Calculated properties

Be₂ZnCdSe₄ (Pm, No. 6) was studied in vdW-DF-cx, where its calculated lowest direct band-gap energy E_dir equals 1.716 eV.
Within HSE, Mg₂Cd₃ZnS₆ (C222, No. 21) is found to have a calculated lowest direct band-gap energy E_dir of 2.952 eV.
Within DD-RSH-CAM, BaZnOS (P63mc) is found to have a calculated lowest direct band-gap energy E_dir of 4.534 eV.
Within GGA-PBEsol, ordered Mg₀.₅Cd₀.₅O (R3m, No. 160) is found to have a calculated lowest direct band-gap energy E_dir of 0.726 eV.
Within N12, Li₂MgSiSe₃S (P1, No. 1) (using the Li₂MgGeSe₃S cell parameters) is found to have a calculated lowest direct band-gap energy E_dir of 3.092 eV.
In the lab, MgSiN2 (Pna21) shows a smallest direct gap of 6.35 eV (film, optical transmittance). MgSiN₂ (magnesium silicon nitride) (I4̄2d, No. 122) (at p = 15 GPa) was studied in HISS, where its calculated lowest direct band-gap energy E_dir equals 5.691 eV.
Within optB88-vdW, YAl2GaN4 (Pmm2) is found to have a calculated lowest direct band-gap energy E_dir of 2.591 eV.
Within HSE, K2TeS2 (Cmc21) is found to have a calculated lowest direct band-gap energy E_dir of 1.923 eV.
Measurements on MgO2 (Pa-3) find an optical gap of 4.41 eV (nanostructure, UV-Vis absorption). Within DD-r2SCANH, cubic magnesium peroxide (-3% [001] uniaxial strain) is found to have a calculated lowest direct band-gap energy E_dir of 9.082 eV.
Within HSE, TeSe3O (P1) (-1% biaxial strain in the (010) plane) is found to have a calculated lowest direct band-gap energy E_dir of 2.313 eV.
Within PBE0, Rb2Cd2F4BrCl (I4mm) is found to have a calculated lowest direct band-gap energy E_dir of 5.376 eV.
LiS (lithium persulfide) (P1̄, No. 2) was studied in B1WC, where its calculated lowest direct band-gap energy E_dir equals 2.989 eV.
SiS2 (Pna21) (+1.5% biaxial strain in the (001) plane) was studied in HSE, where its calculated lowest direct band-gap energy E_dir equals 4.341 eV, its strain energy equals 1.986 meV per atom and its avg. in-plane stress (+ = tension) equals 0.913 GPa.
Within LAK, ScGaN2 (P2/m) (+2.4% biaxial strain in the (100) plane) is found to have a calculated lowest direct band-gap energy E_dir of 1.819 eV.
Ca4N2ClI (P-6m2) (-3% uniaxial strain along [11-20], other dimensions held) was studied in r2SCAN0, where its calculated lowest direct band-gap energy E_dir equals 4.474 eV.
KNaNb2O6 (Pm) (-1.5% biaxial strain in the (001) plane) was studied in HSE, where its calculated lowest direct band-gap energy E_dir equals 4.325 eV.